First-principles data

## GdPd (Cmcm), -1.5% uniaxial strain along [010]
PBEsol results
magnetic moment per atom: 3.59 μB/atom

## Ta2O5 (Cmmm), +2% uniaxial strain along [010]
GW (G0W0 from PBE) results
theoretical minimum direct energy gap: 4.080 eV
lab value: unstrained Ta2O5 (Amm2): band gap 4.0 eV (powder, diffuse reflectance)

## CdI2-type SnSe2, +1.8% shear, axes [1-100] and [0001]
GW (G0W0 from PBE) results
theoretical E_gap: 1.14 eV
lab value: unstrained SnSe2 (CdI2 type (C6), P-3m1): band gap 1.0 eV (indirect)

## InTe (P6_3/mmc)
PBEsol+D3(BJ) results
remark: without LO-TO splitting
highest Γ-point phonon frequency: 210 cm^-1

## Zn2AsH (P4/mmm)
PET-OMAD-S (machine-learned potential) results
V/N: 13.8 Å³/atom

## In5AlSbAs5 (Pm)
MACE-MPA-0 (machine-learned potential) results
V/N: 29.6 Å³/atom

## zinc blende AlSb, biaxial ε_∥ = -1.5%, (001) plane
PBE+D3 results
theoretical E_gap: 1.12 eV
lab value: unstrained AlSb (F-43m): band gap 1.65 eV (300 K)

## PbKIClBr (Pmmm)
PBEsol results
V/N: 41.2 Å³/atom

## InScYN3 (I4mm), biaxial ε_∥ = -1%, (100) plane
PBE results
remark: without LO-TO splitting
highest Γ-point phonon frequency: 576 cm^-1

## CuI, nanosheet, +3% in-plane uniaxial strain perpendicular to the shortest lattice vector, other dimensions fixed
PBEsol+D3(BJ) results
EA: 2.58 eV

## B2 AlNi (Pm-3m)
PBEsol results
DOS near E_F (about ±0.2 eV): 0.406 states/eV per atom
average Fermi velocity: 7.475 10⁵ m/s
direction-averaged ω_p: 7.268 eV
orientationally averaged ρλ figure of merit: 7.247 10⁻¹⁶ Ω m²

## Ti3Si3N8 (R-3m), keeping the Ge3Si3N8 lattice
PBE results
theoretical E_gap: 0.99 eV

## graphite (C) (P6_3/mmc), +1.12% shear, axes [1-100] and [11-20]
vdW-DF-cx results
elastic strain energy: 1.438 meV/atom
shear stress: 4.818 GPa

## Sn2Si3 (Imm2), biaxial ε_∥ = +1%, (100) plane
PBEsol results
longest center-to-vertex distance in the Si coordination polyhedron: 2.617 Å
out-of-plane strain normal to (100): -0.647 %

## In2BAlN4 (Pm)
PBE0@PBE results
theoretical minimum direct energy gap: 2.568 eV

## W2CoAl5 (P4/mmm)
PBE results
DOS near E_F (about ±0.2 eV): 0.407 states/eV per atom
spin polarisation of the electronic states near the Fermi level: -56.40 %
largest atomic spin magnetic moment: 1.301 μ_B